MoN2V (space group P-3m1), uniaxial strain ε = +2% along [0001]; rSCAN; calculated electronic band gap: 0.00 eV
ordered Ge1.5Si1.5N4 (space group R3), (0001) in-plane biaxial strain of -3.6%; HSE06@PBE; calculated electronic band gap: 4.70 eV
w-BN, uniaxial strain ε = -1% along [1-100]; HSE06@PBE; calculated electronic band gap: 6.46 eV; vs experiment: unstrained BN (phase not stated): band gap = 6.4 eV (300 K, indirect)
ordered AlP0.5As0.5 (space group P3m1); B3PW91; calculated electronic band gap: 2.83 eV
Ga2InN3 (space group I-4m2), uniaxial strain ε = +1% along [001]; GW (G₀W₀@PBE); calculated electronic band gap: 1.41 eV
vacancy-ordered double perovskite Rb2TeCl6 (space group Fm-3m); DFT (LDA); calculated electronic band gap: 2.17 eV; vs experiment: optical gap = 2.38 eV (300 K, diffuse reflectance)
β-SeSn (space group Cmcm); HSE06@PBE (remark: doubtful: the step to a band edge, which was taken from another method's bands, may not hold here); calculated electronic band gap: 0.48 eV; vs experiment: SeSn (orthorhombic distorted rocksalt): band gap = 0.9 eV
olivine FeLiO4P; PBE0 (remark: not the ground state); calculated electronic band gap: 4.89 eV
Al2B3GaN6 (space group Amm2); HSE06@PBE; calculated electronic band gap: 3.56 eV
TaTiW2 (space group P4/mmm); DFT (PBE); calculated electronic band gap: 0.00 eV
rocksalt NZr, +1.5% uniaxial deformation along [001], cell otherwise fixed; revPBE; calculated electronic band gap: 0.00 eV; vs experiment: unstrained NZr (Fm-3m): band gap = 0 eV (a metal, no gap)
Pt3S2Se4 (space group P-3m1), +0.75% uniaxial strain along [11-20]; PBE+D3(BJ); calculated electronic band gap: 0.00 eV